Calculated properties

Q: What does PET-OMAD-S (machine-learned potential) give for C1 Hf1 Mo1 N1 (space group #156)?
A: The compression modulus is 290 GPa.

Task: estimate the r2SCAN+D3(BJ) result for ordered GaTe0.5Se0.5 (space group #186).
Answer: compression modulus 29 GPa

Task: estimate the r2SCAN meta-GGA result for Pt1 Te1 (space group #225).
Answer: DOS near EF (about ±0.2 eV) 0.473 states/eV per atom and mean magnitude of the group velocity on the Fermi surface 12.20 10⁵ m/s

Task: estimate the PET-OMat-S (machine-learned potential) result for Co3 Fe2 Ni3 (space group #99) (remark: without LO-TO splitting).
Answer: maximum zone-center phonon frequency (no LO-TO splitting) 278 cm-1

Task: estimate the HSE06@PBE result for Bi1 O4 Sb1 (space group #65) (uniaxially strained by +1.6% along [010]).
Answer: theoretical bandgap 1.93 eV

Q: What does PET-MAD-S 1.6 (machine-learned potential) give for NiAs-type SnCu (space group P63/mmc) (+1% uniaxial strain along [0001], other dimensions held) (remark: without LO-TO splitting)?
A: The maximum zone-center phonon frequency (no LO-TO splitting) is 212 cm-1.

Task: estimate the DFT (PBEsol) result for Ba2 Nb1 O6 Ru1 (space group #123).
Answer: DOS near EF (about ±0.2 eV) 0.315 states/eV per atom and largest atomic spin magnetic moment 0.713 Bohr magnetons

Task: estimate the MACE-MPA-0 (machine-learned potential) result for Cu6 Ir1 Rh1 (space group #187) (under 8 GPa).
Answer: volume per atom 12.1 Å³/atom

Task: estimate the r2SCAN meta-GGA result for antifluorite Mg2C (remark: without LO-TO splitting).
Answer: maximum zone-center phonon frequency (no LO-TO splitting) 419 cm-1

Q: What does DFT-LDA give for Al7 As4 Sb3 (space group #160) (-0.5% isotropic strain within the (0001) plane)?
A: The theoretical bandgap is 0.72 eV.
As measured, Al7 As4 Sb3 (alloy, F-43m) has a band gap of 1.64 eV (film, photocurrent spectrum).

Q: What does DFT-LDA give for O3 Pb1 Ta1 (space group #221)?
A: The formation energy from the elements is -2.38 eV/atom.

Task: estimate the DFT (PBE) result for Ba1 Cd2 P2 (space group #164) (-2.4% isotropic strain within the (0001) plane) (remark: doubtful).
Answer: static k value 23.0

Task: estimate the DFT (PBE) result for a 2D slab of Mg1 O3 Sn2 (uniaxial strain of +1% parallel to the shortest primitive vector) (remark: doubtful).
Answer: harmonic mean of the directional hole effective masses 6.822 mₑ

Task: estimate the MACE-MPA-0 (machine-learned potential) result for CuInGaO4 (space group Imma).
Answer: Hill shear modulus 45.97 GPa and Hill-averaged Young's modulus 122.6 GPa

Q: What does DFT (PBEsol) give for rutile SnO2 (space group P42/mnm) (at 4 GPa)?
A: The effective mass of electrons is 0.19 mₑ.
In experiments on SnO2 (P42/mnm) at ambient pressure, the electron mass is 0.3 m_e (density-of-states).

Q: What does MACE-MPA-0 (machine-learned potential) give for ordered KTa0.5Nb0.5O3 (space group #160)?
A: The volume per atom is 13.4 Å³/atom.

Task: estimate the DFT (PBE) result for Ge5 Si7 (space group #156).
Answer: cell length a 3.930 angstrom, lattice constant c 19.48 angstrom, crystallographic density Dx 3.568 g/cm³ and mean NN distance 2.401 angstrom

Task: estimate the DFT-LDA result for Nb2 Se5 (space group #139).
Answer: formation energy from the elements -0.20 eV/atom

Q: What does DFT (PBEsol) give for Cd1 Cs2 O3 Zn1 (space group #7) (+2% isotropic strain within the (100) plane)?
A: The distance from cesium to the furthest atom in its first coordination sphere is 3.131 angstrom and the strain perpendicular to the (100) plane is -1.746 %.

Task: estimate the DFT (PBE) result for ordered Zn0.5Hg0.5Te (space group #160) (-1% isotropic strain within the (0001) plane).
Answer: cell length a 4.479 angstrom, lattice constant c 22.39 angstrom, crystallographic density Dx 6.673 g/cm³, mean NN distance 2.717 angstrom, min. Te–1NN distance 2.664 angstrom and distance from tellurium to the furthest atom in its first coordination sphere 2.841 angstrom

Q: What does DFT (PBEsol) give for Mn1 S1 (space group #194) (under 7.5 GPa)?
A: The volume change is -11.23 %.

Task: estimate the DFT (PBE) result for Hg (space group R-3m).
Answer: DOS near EF (about ±0.2 eV) 0.260 states/eV per atom, mean magnitude of the group velocity on the Fermi surface 10.61 10⁵ m/s, elastic stiffness coefficient c11 14.53 GPa, elastic stiffness coefficient c12 9.25 GPa, elastic stiffness coefficient c13 11.50 GPa and elastic stiffness coefficient c33 9.55 GPa

Q: What does vdW-DF-cx+U give for Mo1 O5 W1 (space group #63)?
A: The DOS near EF (about ±0.4 eV) is 0.387 states/eV per atom.

Task: estimate the MACE-MPA-0 (machine-learned potential) result for ordered Zn0.5Hg0.5S0.5Se0.5 (space group #25).
Answer: volume per atom 25.2 Å³/atom

Q: What does r2SCAN meta-GGA give for Ge2 Mg1 Sb4 Sn1 (space group #8) ([010] axis strained by +3%, remaining dimensions unchanged)?
A: The theoretical bandgap is 0.00 eV.

Q: What does SevenNet-0 (machine-learned potential) give for La1 O7 Sc1 Si2 (space group #5)?
A: The volume per atom is 13.1 Å³/atom.

Q: What does r2SCAN meta-GGA give for a 2D slab of Ga1 S1 Se1 Tl1 (remark: doubtful)?
A: The conduction band minimum below the vacuum level is 4.50 eV.

Task: estimate the PBE+U result for Li1 Mn1 O2 (space group #13) (under 6 GPa).
Answer: largest atomic spin magnetic moment 3.707 Bohr magnetons
In the lab, Li1 Mn1 O2 (Pmmn) at ambient pressure shows an ordered moment of 3.69 μB (for Mn, 11 K, neutron powder diffraction).

Q: What does DFT (PBEsol) give for L21 MnCo2Ge?
A: The net magnetic moment μ is 1.25 μ_B/atom.
In the lab, it shows a saturation moment per atom of 1.28 μB (L21, spontaneous magnetisation at 4.2 or 5 K).

Task: estimate the r2SCAN meta-GGA result for Hf5Ge3 (space group P63/mcm) (-1.5% biaxial strain in the (10-10) plane).
Answer: volume per atom 18.5 Å³/atom

Q: What does DFT (PBEsol) give for Au1 Pt1 (space group #187)?
A: The volume per atom is 16.0 Å³/atom.

Q: What does PET-OMAD-S (machine-learned potential) give for Cu3 P1 S4 (space group #31)?
A: The volume per atom is 16.7 Å³/atom.
In the lab, Cu3 P1 S4 (Pmn21) shows a volume of 17.52 Å³/atom (diffraction).